Simulation summary

formula & space group & system & functional & remark & highest zone-center phonon frequency [cm⁻¹] & expt. \\
\hline
Al$_{2}$InC & R$\bar{3}$m & - & MACE-MPA-0 (machine-learned potential) & without LO-TO splitting & 450 & - \\
TiRuRhIn & F-43m & - & PET-OMat-S (machine-learned potential) & without LO-TO splitting & 203 & - \\
ThK$_{4}$Se$_{4}$ & C2/m & - & SevenNet-l3i5+D3(BJ) (machine-learned potential) & without LO-TO splitting & 165 & - \\
HgCdSSe & P3m1 & - & PBEsol+D3(BJ) & without LO-TO splitting & 271 & - \\
SnIn$_{2}$C & P6$_{3}$/mmc & - & MACE-MPA-0 (machine-learned potential) & without LO-TO splitting & 310 & - \\
PtBa$_{2}$NaO$_{6}$ & P4/mmm & - & SevenNet-0 (machine-learned potential) & without LO-TO splitting & 672 & - \\
C$_{12}$H$_{16}$NiO$_{2}$S$_{8}$ & P$\bar{1}$ & external pressure of 4 GPa & PET-MAD-S 1.6+D3(BJ) (machine-learned potential) & without LO-TO splitting & 3149 & - \\
AgCu$_{7}$ & Fm$\bar{3}$m & - & BEEF-vdW & without LO-TO splitting & 237 & - \\
Pb2CdBeTe4 & P3m1 & - & DFT (PBEsol) & without LO-TO splitting & 396 & - \\
Sn$_{2}$CoNiSr & P4/nmm & - & PET-OMat-S (machine-learned potential) & without LO-TO splitting & 213 & - \\
ordered Hg$_{0.5}$Zn$_{0.5}$Se & P6$_{3}$mc & - & DFT-LDA & without LO-TO splitting & 236 & - \\
Ba4SrCaN2Bi2 & Cmmm & - & SevenNet-0 (machine-learned potential) & without LO-TO splitting & 337 & - \\
SiO$_{2}$ & I4$_{1}$/amd & uniaxial strain ∥ [100]: -0.5% & DFT (PBEsol) & without LO-TO splitting & 1234 & unstrained SiO2 (P42/mnm): highest zone-centre phonon 966.2 cm⁻¹ (Raman) \\
Fe3CoPdNi & P3m1 & - & PET-OMat-S (machine-learned potential) & without LO-TO splitting & 261 & - \\
MgNi$_{5}$As & P4/mmm & - & PET-OMat-S (machine-learned potential) & without LO-TO splitting & 322 & - \\
Pt$_{2}$Co$_{9}$Fe & P3m1 & - & DFT (PBEsol) & without LO-TO splitting & 295 & - \\
ordered Fe$_{3}$Ga$_{0.5}$In$_{0.5}$ & P4/mmm & - & SevenNet-0 (machine-learned potential) & without LO-TO splitting & 246 & - \\
Sc2TiInO6 & R3 & - & MACE-MPA-0 (machine-learned potential) & without LO-TO splitting & 540 & - \\
GaAs$_{3}$Sb$_{4}$Se$_{4}$Te$_{8}$ & Pm & - & PET-OMAD-S+D3(BJ) (machine-learned potential) & without LO-TO splitting & 203 & - \\
Ti2CoSb & P21/m & - & hybrid DFT (HSE06) & without LO-TO splitting & 290 & - \\
Mg$_{4}$S$_{2}$SeTe & P3m1 & ε$_{biax}$ = -2% in the (0001) plane & DFT (PBEsol) & without LO-TO splitting & 367 & - \\
InGeP & P6$_{3}$mc & - & PET-MAD-S 1.6 (machine-learned potential) & without LO-TO splitting & 316 & - \\
Pt$_{6}$WNb & P4/mmm & - & MACE-MPA-0 (machine-learned potential) & without LO-TO splitting & 171 & - \\
MgNi5 & Cmmm & - & SevenNet-0 (machine-learned potential) & without LO-TO splitting & 310 & - \\